Computed values

| crystal | symmetry | case | expt. | theory | remark | result |
|---|---|---|---|---|---|---|
| metallic rhodium | - | uniaxially strained by +2.4% along [111], zero transverse strain | - | revTPSS | - | near-Fermi-level density of states (DOS, window half-width ≈ 0.2 eV) 1.335 states/eV per atom; ⟨v_F⟩ 5.946 10⁵ m/s; strain energy E_s 13.63 meV/atom; uniaxial stress (tension positive) 12.88 GPa |
| BaCuOS | Pmmm | uniaxially strained by -1.5% along [001] | - | HSE06 | - | near-Fermi-level density of states (DOS, window half-width ≈ 0.2 eV) 0.194 states/eV per atom; ⟨v_F⟩ 7.520 10⁵ m/s; strain energy E_s 0.721 meV/atom; uniaxial stress (tension positive) -0.723 GPa |
| Bi2SnZn | Fm-3m | - | - | r²SCAN | - | near-Fermi-level density of states (DOS, window half-width ≈ 0.2 eV) 0.584 states/eV per atom; ⟨v_F⟩ 8.823 10⁵ m/s |
| AlNi5Re | P4/mmm | - | - | r²SCAN | - | near-Fermi-level density of states (DOS, window half-width ≈ 0.4 eV) 0.865 states/eV per atom; Voigt–Reuss–Hill shear modulus 61.03 GPa; VRH Young's modulus 164.3 GPa; Γ-point frequency of the computational cell's topmost phonon branch 381.2 cm⁻¹; polycrystalline Poisson's ratio ν (Hill average) 0.346; longitudinal sound speed in the polycrystalline material 5.159 km s⁻¹ |
| Fe2MnNi | P4/mmm | -1.6% isotropic strain within the (001) plane | - | MEAM (force field) | - | average volume per atom 11.7 Å³ per atom |
| Fe2In | P-3m1 | using the Fe2Al cell parameters | - | HSE06 | - | near-Fermi-level density of states (DOS, window half-width ≈ 0.2 eV) 0.256 states/eV per atom; spin polarization around the Fermi energy -1.82 %; maximum site-projected spin moment 2.814 Bohr magnetons |
| AgAl3Ba | I4mm | - | - | PBEsol+U | - | near-Fermi-level density of states (DOS, window half-width ≈ 0.2 eV) 0.464 states/eV per atom |
| AlCl6Fr2K | Fm-3m | - | - | PET-MAD-S 1.6 (machine-learned potential) | - | lowest zone-center optical phonon frequency (negative if imaginary) 37.23 cm⁻¹ |
| Co2NiPdPt2 | P4mm | - | - | MACE-MPA-0 (machine-learned potential) | - | Voigt–Reuss–Hill shear modulus 92.44 GPa; VRH Young's modulus 241.9 GPa; C11 364.0 GPa; C12 105.8 GPa; C13 173.7 GPa; C33 261.1 GPa |
| YAlN2 | C2/m | - | - | r²SCAN | - | average volume per atom 11.8 Å³ per atom |
| Fe3Pd4RuSc8 | I4/mmm | uniaxially strained by +0.5% along [001] | - | r²SCAN | - | strain averaged over the two transverse directions -0.126 % |
| CaCdMg2SeTe3 | P1 | - | - | PET-OMat-S (machine-learned potential) | - | Voigt–Reuss–Hill shear modulus 14.01 GPa; VRH Young's modulus 34.91 GPa; Γ-point frequency of the computational cell's topmost phonon branch 262.2 cm⁻¹; energy relative to the Immm ordering -4.482 meV/atom; polycrystalline Poisson's ratio ν (Hill average) 0.246; longitudinal sound speed in the polycrystalline material 2.971 km s⁻¹ |
| SbTe | Fm-3m | - | - | v2-sregTM | - | near-Fermi-level density of states (DOS, window half-width ≈ 0.2 eV) 0.660 states/eV per atom; ⟨v_F⟩ 13.21 10⁵ m/s |
| L12 TiIr3 | Pm-3m | at 2 GPa | TiIr3 (Pm-3m) at ambient pressure: volume 14.36 Å³/atom (diffraction) | LDA | - | average volume per atom 13.8 Å³ per atom |
| titanium orthosilicate | I-4m2 | - | - | r²SCAN | - | ΔE_f -3.06 eV/atom |
| CaCl3Li | Cmc21 | - | - | HSE06+D3(BJ) | doubtful | harmonic mean of the directional hole effective masses 2.465 m_0 |